Calculated properties

Experiment gives FePt (P4/mmm) an ordered moment of 2.8 μB (for Fe, by neutron diffraction, on a bulk sample). When L10 FePt is calculated with SCAN, the electronic DOS in a window of about ±0.2 eV centered on the Fermi energy is 0.584 states/eV per atom, the average band velocity magnitude at EF is 5.671 10⁵ m/s, the spin polarisation in the vicinity of the Fermi level is -52.94 % and the highest spin moment of any atom is 3.240 μB.
We ran mBEEF on CuNi₄Sc [F4̄3m, no. 216] (P = 6 GPa) and found that its electronic DOS in a window of about ±0.2 eV centered on the Fermi energy is 0.908 states/eV per atom.
We ran LDA on HfNbNiSi₃ [Amm2, no. 38] and found that its electronic DOS in a window of about ±0.2 eV centered on the Fermi energy is 0.479 states/eV per atom.
We ran LDA on CTa₂ [R3̄m, no. 166] and found that its electronic DOS in a window of about ±0.2 eV centered on the Fermi energy is 0.606 states/eV per atom and its average band velocity magnitude at EF is 3.946 10⁵ m/s.
When SiTaZr [Fmmm, no. 69] is calculated with HSE06, the electronic DOS in a window of about ±0.2 eV centered on the Fermi energy is 0.437 states/eV per atom.
We ran LDA (VWN) on CaCu₄In [F4̄3m, no. 216] (under uniaxial strain of -0.75% in the [001] direction) and found that its electronic DOS in a window of about ±0.2 eV centered on the Fermi energy is 0.472 states/eV per atom.
When NbRu₂ [Fd3̄m, no. 227] is calculated with PBEsol, the electronic DOS in a window of about ±0.2 eV centered on the Fermi energy is 1.202 states/eV per atom, the modulus of rigidity (Hill average) is 110.2 GPa, the E_Hill is 292.2 GPa, the c11 is 391.9 GPa, the c12 is 225.0 GPa and the c44 is 132.7 GPa.
We ran vdW-DF-cx on Ca₂LiPd₂ [Immm, no. 71] and found that its electronic DOS in a window of about ±0.2 eV centered on the Fermi energy is 0.387 states/eV per atom.
When NiV [P2₁/m, no. 11] (under uniaxial strain of +1.6% in the [010] direction) is calculated with PBEsol, the electronic DOS in a window of about ±0.2 eV centered on the Fermi energy is 1.230 states/eV per atom, the average band velocity magnitude at EF is 2.482 10⁵ m/s, the ΔE vs. the undeformed cell is 2.957 meV atom⁻¹ and the uniaxial stress σ (positive in tension) is 4.985 GPa.
When Pt₂SSe₅Zr [P3m1, no. 156] is calculated with rVV10, the electronic DOS in a window of about ±0.2 eV centered on the Fermi energy is 0.106 states/eV per atom, the modulus of rigidity (Hill average) is 28.05 GPa, the E_Hill is 69.70 GPa, the c11 is 138.3 GPa, the c12 is 39.62 GPa and the c13 is 23.26 GPa.
We ran HSE06 on CoTa [Cmcm, no. 63] and found that its electronic DOS in a window of about ±0.2 eV centered on the Fermi energy is 0.231 states/eV per atom and its average band velocity magnitude at EF is 3.516 10⁵ m/s.
When CGe₃Si₄ [Amm2, no. 38] (P = 12 GPa) is calculated with SCAN, the electronic DOS in a window of about ±0.2 eV centered on the Fermi energy is 0.060 states/eV per atom.
When Al₂Ge₂La [P3̄m1, no. 164] is calculated with WC, the electronic DOS in a window of about ±0.2 eV centered on the Fermi energy is 0.384 states/eV per atom.
When Cr₃N₂ [R3̄m, no. 166] is calculated with LDA (VWN), the electronic DOS in a window of about ±0.2 eV centered on the Fermi energy is 0.768 states/eV per atom.
When Hf₃Rh₂Ti [P4mm, no. 99] is calculated with HSE06, the electronic DOS in a window of about ±0.2 eV centered on the Fermi energy is 0.405 states/eV per atom.
When CoInSn4 [P4/mmm] (on the lattice of CoAuSn4) is calculated with HSE06 (remark: doubtful), the electronic DOS in a window of about ±0.2 eV centered on the Fermi energy is 0.363 states/eV per atom.
We ran r2SCAN on As₂Ni₂Zr [I4/mmm, no. 139] and found that its electronic DOS in a window of about ±0.2 eV centered on the Fermi energy is 0.501 states/eV per atom.
We ran TM on MgPt5P [P4/mmm] and found that its electronic DOS in a window of about ±0.2 eV centered on the Fermi energy is 0.404 states/eV per atom.
When C₄GeSi₃Sn₂ [R3m, no. 160] (P = 3 GPa) is calculated with r2SCAN, the electronic DOS in a window of about ±0.2 eV centered on the Fermi energy is 0.097 states/eV per atom.
When GaIr₂Mn [P4/mmm, no. 123] (using the Ir₂ZnGa cell parameters) is calculated with HSE06, the electronic DOS in a window of about ±0.2 eV centered on the Fermi energy is 0.229 states/eV per atom, the spin polarisation in the vicinity of the Fermi level is 48.24 % and the highest spin moment of any atom is 4.160 μB.
We ran r2SCAN on TiW2 [I4/mmm] and found that its electronic DOS in a window of about ±0.2 eV centered on the Fermi energy is 0.953 states/eV per atom, its average band velocity magnitude at EF is 4.295 10⁵ m/s, its direction-averaged Drude plasma frequency is 6.115 eV, its bare in-plane plasma frequency ωp,ab is 6.816 eV, its ωp ∥ c is 4.392 eV and its ρ × λ (directional average) is 6.996 10⁻¹⁶ Ω m².
When AlV₂ [Cmcm, no. 63] is calculated with r2SCAN, the electronic DOS in a window of about ±0.2 eV centered on the Fermi energy is 0.812 states/eV per atom.
We ran LDA on In₅Sn [Cmmm, no. 65] and found that its electronic DOS in a window of about ±0.2 eV centered on the Fermi energy is 0.471 states/eV per atom.
We ran HSE06 on Au6LiAg [Cmmm] (-0.75% uniaxial strain along [010]) and found that its electronic DOS in a window of about ±0.2 eV centered on the Fermi energy is 0.237 states/eV per atom, its ΔE vs. the undeformed cell is 0.115 meV atom⁻¹ and its uniaxial stress σ (positive in tension) is -0.387 GPa.
We ran LDA on Cu₃SbTe₄ [I4̄2m, no. 121] and found that its electronic DOS in a window of about ±0.2 eV centered on the Fermi energy is 0.364 states/eV per atom.
When AlCuIrPd [F4̄3m, no. 216] (under uniaxial strain of +1% in the [110] direction) is calculated with LDA (VWN), the electronic DOS in a window of about ±0.2 eV centered on the Fermi energy is 0.376 states/eV per atom and the average band velocity magnitude at EF is 5.437 10⁵ m/s.
When AuPdScSn [F4̄3m, no. 216] is calculated with PBEsol, the electronic DOS in a window of about ±0.2 eV centered on the Fermi energy is 0.408 states/eV per atom, the average band velocity magnitude at EF is 6.420 10⁵ m/s, the c11 is 127.4 GPa, the c12 is 128.8 GPa, the c44 is 55.73 GPa and the direction-averaged Drude plasma frequency is 5.097 eV.
We ran r2SCAN on Co₃Ru [R3̄m, no. 166] and found that its electronic DOS in a window of about ±0.2 eV centered on the Fermi energy is 0.801 states/eV per atom, its average band velocity magnitude at EF is 3.989 10⁵ m/s, its spin polarisation in the vicinity of the Fermi level is -29.63 % and its highest spin moment of any atom is 2.020 μB.
When InNSc₂ [R3̄m, no. 166] is calculated with r2SCAN, the electronic DOS in a window of about ±0.2 eV centered on the Fermi energy is 0.496 states/eV per atom, the average band velocity magnitude at EF is 4.738 10⁵ m/s, the direction-averaged Drude plasma frequency is 4.429 eV, the bare in-plane plasma frequency ωp,ab is 5.031 eV, the ωp ∥ c is 2.868 eV and the ρ × λ (directional average) is 13.25 10⁻¹⁶ Ω m².
We ran LDA on AgNa₂Sn [F4̄3m, no. 216] and found that its electronic DOS in a window of about ±0.2 eV centered on the Fermi energy is 0.370 states/eV per atom, its average band velocity magnitude at EF is 7.322 10⁵ m/s, its modulus of rigidity (Hill average) is 19.28 GPa, its E_Hill is 50.39 GPa, its c11 is 57.35 GPa and its c12 is 36.56 GPa.
When O₆PbRuSc₂ [R3, no. 146] (biaxially strained by -1% in the (0001) plane) is calculated with r2SCAN+rVV10, the electronic DOS in a window of about ±0.2 eV centered on the Fermi energy is 0.171 states/eV per atom, the spin polarisation in the vicinity of the Fermi level is -100 %, the highest spin moment of any atom is 1.258 μB, the ΔE vs. the undeformed cell is 2.160 meV atom⁻¹ and the average of the two in-plane principal stresses (tension taken as positive) is -2.621 GPa.
We ran r2SCAN on H₆LaOs [R3̄m, no. 166] (using the ThOsH₆ cell parameters) and found that its electronic DOS in a window of about ±0.2 eV centered on the Fermi energy is 0.193 states/eV per atom and its spin polarisation in the vicinity of the Fermi level is -90.27 %.